compound; symmetry; functional; remark; K0 [GPa]; measured
RuCoPdNi; Pmmm; PET-OMat-S (machine-learned potential); -; 189; -
MnPd4; I4/mmm; PET-OMat-S (machine-learned potential); -; 87; -
In3As2Sb; Imm2; MACE-MPA-0 (machine-learned potential); -; 46; -
GeSi9; Cm; PET-MAD-S 1.6 (machine-learned potential); -; 86; -
MgIn2TiS6; R3; PET-OMat-S (machine-learned potential); -; 70; -
EuPdCdZn; F-43m; MACE-MPA-0 (machine-learned potential); -; 52; -
In2NP; P-4m2; DFT-LDA; -; 97; -
MgCu2GeTe4; I-4; PET-MAD-S 1.6 (machine-learned potential); -; 48; -
InBNSb; P3m1; r2SCAN meta-GGA; -; 97; -
Ge2SnSiO8; Immm; MACE-MPA-0 (machine-learned potential); -; 208; -
rocksalt CdSe; -; PW91; -; 63; bulk modulus = 74 GPa (6-coordinate, high-pressure phase)
Cs3KAg2As2; Pm; PET-OMat-S (machine-learned potential); -; 13; -
Sc2AlN3; I-4m2; DFT (PBE); -; 153; -
IrAgCu2; P2/m; PET-OMat-S (machine-learned potential); -; 166; -
rocksalt GeSe; -; DFT (PBE); -; 59; GeSe (Pnma): bulk modulus = 37.9 GPa
AgAs2; Pnnm; DFT-LDA; doubtful: it relaxed to a cell whose proportions differ from the given one's by over 8%; 67; -